With r2SCAN, we obtain for orthorhombic AgCu2 intermetallic [Immm] (remark: doubtful: it relaxed to a cell whose proportions differ from the given one's by over 8%) an atomic volume of 13.4 Å3/atom.
With HSE06+D3(BJ), we obtain for MgZnI3Br [P1] an atomic volume of 35.7 Å3/atom.
Calculations on cubic VFeCoSn intermetallic [F-43m] with AM05 yield an atomic volume of 12.9 Å3/atom.
With WC, we obtain for triclinic Al2Ga2Sr2Te5S3 [P1] an atomic volume of 28.7 Å3/atom.
Calculations on Li2MgSnSe4 [P2/m] with mBEEF yield an atomic volume of 20.8 Å3/atom.
With LDA, we obtain for orthorhombic calcium iron oxide Ca2FeO3 [Immm] an atomic volume of 11.5 Å3/atom.
Calculations on wurtzite BN with r2SCAN yield an atomic volume of 5.9 Å3/atom. Experiment gives BN (F-43m) a volume of 5.91 Å³/atom (diffraction).
With r2SCAN+SOC, we obtain for tetragonal silver tin antimonide Ag4SnSb [P4/mmm] an atomic volume of 20.4 Å3/atom.
Calculations on orthorhombic ordered Hf0.5Ti0.5Nb3 [Cmmm] with r2SCAN yield an atomic volume of 18.3 Å3/atom.
Calculations on tetragonal BaCa4Cd intermetallic [P4/mmm] (-3% biaxial strain in the (001) plane) with PET-OMAD-S (machine-learned potential) yield an atomic volume of 37.4 Å3/atom.
With LDA, we obtain for RbPbI3 [I4/mcm] an atomic volume of 43.6 Å3/atom.
With SevenNet-l3i5 (machine-learned potential), we obtain for hexagonal Ni3Sn intermetallic [P63/mmc] (+0.8% biaxial strain in the (10-10) plane) an atomic volume of 13.0 Å3/atom. Measurements on unstrained Ni3Sn (P63/mmc) find a volume of 12.89 Å³/atom (diffraction).